[DFT-PBE] AlB2-type CrB2, under an applied pressure of 4 GPa: c-axis Drude plasma frequency = 6.356 eV, ρ × λ (directional average) = 6.302 10⁻¹⁶ Ω m², (ρλ)_ab = 6.982 10⁻¹⁶ Ω m², c-axis resistivity–mean free path product = 5.274 10⁻¹⁶ Ω m²
[DFT-PBE] FeIrNi2 (space group No. 164): c-axis Drude plasma frequency = 3.453 eV, ρ × λ (directional average) = 7.615 10⁻¹⁶ Ω m², (ρλ)_ab = 6.071 10⁻¹⁶ Ω m², c-axis resistivity–mean free path product = 15.50 10⁻¹⁶ Ω m²
[DFT-PBEsol] CrC (space group P-6m2), on the lattice of WC: c-axis Drude plasma frequency = 3.791 eV, ρ × λ (directional average) = 15.71 10⁻¹⁶ Ω m², (ρλ)_ab = 19.06 10⁻¹⁶ Ω m², c-axis resistivity–mean free path product = 11.64 10⁻¹⁶ Ω m², Poisson's ratio from the Hill-averaged bulk and shear moduli = 0.050, aggregate compressional wave velocity VP = 7.198 km s⁻¹
[DFT-PBE] PdCo3 (space group No. 187): c-axis Drude plasma frequency = 5.313 eV, ρ × λ (directional average) = 7.401 10⁻¹⁶ Ω m², (ρλ)_ab = 6.955 10⁻¹⁶ Ω m², c-axis resistivity–mean free path product = 8.491 10⁻¹⁶ Ω m²
[DFT-PBEsol] CoNi2Cu (space group P3m1): c-axis Drude plasma frequency = 5.164 eV, ρ × λ (directional average) = 6.491 10⁻¹⁶ Ω m², (ρλ)_ab = 5.649 10⁻¹⁶ Ω m², c-axis resistivity–mean free path product = 9.243 10⁻¹⁶ Ω m²
[DFT-PBEsol] MoRhCo2 (space group P3m1): c-axis Drude plasma frequency = 4.726 eV, ρ × λ (directional average) = 6.179 10⁻¹⁶ Ω m², (ρλ)_ab = 5.435 10⁻¹⁶ Ω m², c-axis resistivity–mean free path product = 8.506 10⁻¹⁶ Ω m²
[DFT-PBE] Ru2Ir (space group No. 164) (remark: doubtful): c-axis Drude plasma frequency = 7.515 eV
[PBE+D3(BJ)] 1T-TiSe2 (space group P-3m1) (remark: doubtful): c-axis Drude plasma frequency = 2.094 eV; vs measured: plasma energy = 0.992 eV (single crystal, in the basal plane, 300 K, Drude-Lorentz fit to infrared reflectance)
[DFT-PBE] TiCoAgAl (space group No. 99): c-axis Drude plasma frequency = 3.321 eV, ρ × λ (directional average) = 11.33 10⁻¹⁶ Ω m², (ρλ)_ab = 9.317 10⁻¹⁶ Ω m², c-axis resistivity–mean free path product = 19.94 10⁻¹⁶ Ω m²
[DFT-PBE] TiCoNiAg (space group P4mm): c-axis Drude plasma frequency = 2.655 eV, ρ × λ (directional average) = 29.35 10⁻¹⁶ Ω m², (ρλ)_ab = 27.43 10⁻¹⁶ Ω m², c-axis resistivity–mean free path product = 34.13 10⁻¹⁶ Ω m²
[DFT-PBEsol] FePt2Ni (space group No. 123): c-axis Drude plasma frequency = 5.784 eV, ρ × λ (directional average) = 8.004 10⁻¹⁶ Ω m², (ρλ)_ab = 7.709 10⁻¹⁶ Ω m², c-axis resistivity–mean free path product = 8.666 10⁻¹⁶ Ω m²
[DFT-PBE] IrRhCo2 (space group No. 166): c-axis Drude plasma frequency = 6.450 eV, ρ × λ (directional average) = 4.429 10⁻¹⁶ Ω m², (ρλ)_ab = 4.254 10⁻¹⁶ Ω m², c-axis resistivity–mean free path product = 4.825 10⁻¹⁶ Ω m²
[DFT-PBE] FeCoPd2 (space group No. 119): c-axis Drude plasma frequency = 5.772 eV, ρ × λ (directional average) = 8.476 10⁻¹⁶ Ω m², (ρλ)_ab = 9.009 10⁻¹⁶ Ω m², c-axis resistivity–mean free path product = 7.578 10⁻¹⁶ Ω m²
[DFT-PBE] Ru2Pt (space group No. 164) (remark: doubtful): c-axis Drude plasma frequency = 6.009 eV
[DFT-PBEsol] Ta2CrCN2 (space group No. 187) (remark: doubtful): c-axis Drude plasma frequency = 1.079 eV, c-axis resistivity–mean free path product = 69.94 10⁻¹⁶ Ω m²
[DFT-PBEsol] NiPt (space group R-3m): c-axis Drude plasma frequency = 6.061 eV, ρ × λ (directional average) = 4.944 10⁻¹⁶ Ω m², (ρλ)_ab = 4.604 10⁻¹⁶ Ω m², c-axis resistivity–mean free path product = 5.801 10⁻¹⁶ Ω m²
[DFT-PBEsol] WC-type NbN (remark: doubtful): c-axis Drude plasma frequency = 1.421 eV; vs measured: NbN (Fm-3m): plasma energy = 10.6 eV (film, ellipsometry)
[DFT-PBE] FeCo3 (space group No. 187): c-axis Drude plasma frequency = 4.930 eV, ρ × λ (directional average) = 7.713 10⁻¹⁶ Ω m², (ρλ)_ab = 7.154 10⁻¹⁶ Ω m², c-axis resistivity–mean free path product = 9.143 10⁻¹⁶ Ω m²
[DFT-PBE] CoAgAl (space group No. 156): c-axis Drude plasma frequency = 5.493 eV, ρ × λ (directional average) = 10.93 10⁻¹⁶ Ω m², c-axis resistivity–mean free path product = 11.85 10⁻¹⁶ Ω m²
[PW91] rhombohedral Bi, under an applied pressure of 6 GPa: c-axis Drude plasma frequency = 2.216 eV
[DFT-PBEsol] MoNb2CN2 (space group No. 187) (remark: doubtful): c-axis Drude plasma frequency = 1.293 eV
[DFT-PBEsol] CoNiCu2 (space group No. 99): c-axis Drude plasma frequency = 5.607 eV, ρ × λ (directional average) = 8.330 10⁻¹⁶ Ω m², (ρλ)_ab = 7.441 10⁻¹⁶ Ω m², c-axis resistivity–mean free path product = 10.95 10⁻¹⁶ Ω m²
[DFT-PBEsol] Ta2Ni (space group No. 140), using the Zr2Ni cell parameters (remark: doubtful): c-axis Drude plasma frequency = 3.614 eV
[DFT-PBE] CoPtCu (space group I4mm): c-axis Drude plasma frequency = 5.565 eV, ρ × λ (directional average) = 7.569 10⁻¹⁶ Ω m², (ρλ)_ab = 6.779 10⁻¹⁶ Ω m², c-axis resistivity–mean free path product = 9.872 10⁻¹⁶ Ω m²